TiNb₃Ga₂ in Cmmm was studied in r²SCAN, where its volume equals 16.6 Å^3/atom. CaYCuSe₃ in P2₁/m was studied in r²SCAN, where its volume equals 24.0 Å^3/atom. NaTl₂BiF₆ in P2₁/c was studied in r²SCAN, where its volume equals 17.9 Å^3/atom. Within r²SCAN, Pa₂Np₂S₇ in Cm is found to have a volume of 22.1 Å^3/atom. Within r²SCAN, Cu₃Au₂Zn₄ in C2/m is found to have a volume of 13.8 Å^3/atom. LaIrGa₆ in P4/mmm was studied in r²SCAN, where its volume equals 18.9 Å^3/atom. Ta₆IrSb in Pm3̄ was studied in r²SCAN, where its volume equals 17.7 Å^3/atom. Within r²SCAN, Fe2Rh6Pt in C2/m is found to have a volume of 13.7 Å^3/atom. Within r²SCAN, YRuGe in Pnma is found to have a volume of 18.6 Å^3/atom. Ba₂Zn₂Al₃ in C2/m was studied in r²SCAN, where its volume equals 27.9 Å^3/atom. Sr₂ICl₃ in Amm2 was studied in r2SCAN+rVV10, where its volume equals 36.1 Å^3/atom. Ca₂NiPd₃Sb₄ in P4̄m2 was studied in r²SCAN, where its volume equals 22.1 Å^3/atom. Ti3Ga5 in Pmmm was studied in r²SCAN, where its volume equals 15.4 Å^3/atom. Within r²SCAN, Y₂RuRhZn in Imm2 is found to have a volume of 19.7 Å^3/atom. Within r2SCAN+rVV10, In₂CrSe₄ in Imma is found to have a volume of 25.0 Å^3/atom. LiV(HPO4)2 in P21212 was studied in r2SCAN+U, where its volume equals 10.0 Å^3/atom. Within r²SCAN, Ag₄Au₃Ga in Immm is found to have a volume of 17.3 Å^3/atom. Within r2SCAN+rVV10, CsZnScS₃ in Cmcm is found to have a volume of 24.6 Å^3/atom. Within r²SCAN, Ca₃Rh₂H₁₂ in P3̄m1 is found to have a volume of 10.0 Å^3/atom. Pu₂Pd₂In in P4/mbm was studied in r²SCAN, where its volume equals 22.9 Å^3/atom. hafnium ditelluride in R3̄m was studied in r2SCAN+rVV10, where its volume equals 31.8 Å^3/atom. HgMn4S8 in P-1 was studied in r2SCAN+rVV10, where its volume equals 20.5 Å^3/atom. HfV₂ in I4/mmm was studied in r²SCAN, where its volume equals 17.3 Å^3/atom. When HfV2 (Fd-3m) is measured, the volume is 16.97 Å³/atom (diffraction). Pd4AuAs in C2/m was studied in r²SCAN, where its volume equals 15.7 Å^3/atom. gadolinium polonide in P6̄m2 was studied in r2SCAN+rVV10, where its volume equals 32.2 Å^3/atom. Ni₃Ti₂Te₃O₁₆ in Cm was studied in r2SCAN+U, where its volume equals 12.1 Å^3/atom. Within r²SCAN, Zr4NbC4 in I4/m is found to have a volume of 14.1 Å^3/atom. CrTeI in P3m1 was studied in r2SCAN+rVV10, where its volume equals 29.5 Å^3/atom. CoRh₅Pt₆ in Immm was studied in r²SCAN, where its volume equals 14.4 Å^3/atom. NaPu₂F₇ in R3̄m was studied in r2SCAN+U, where its volume equals 15.8 Å^3/atom. Y₂CoIrGa in Imm2 was studied in r²SCAN, where its volume equals 19.4 Å^3/atom. Within r²SCAN, Au₂AgGa in P2₁/c is found to have a volume of 17.3 Å^3/atom.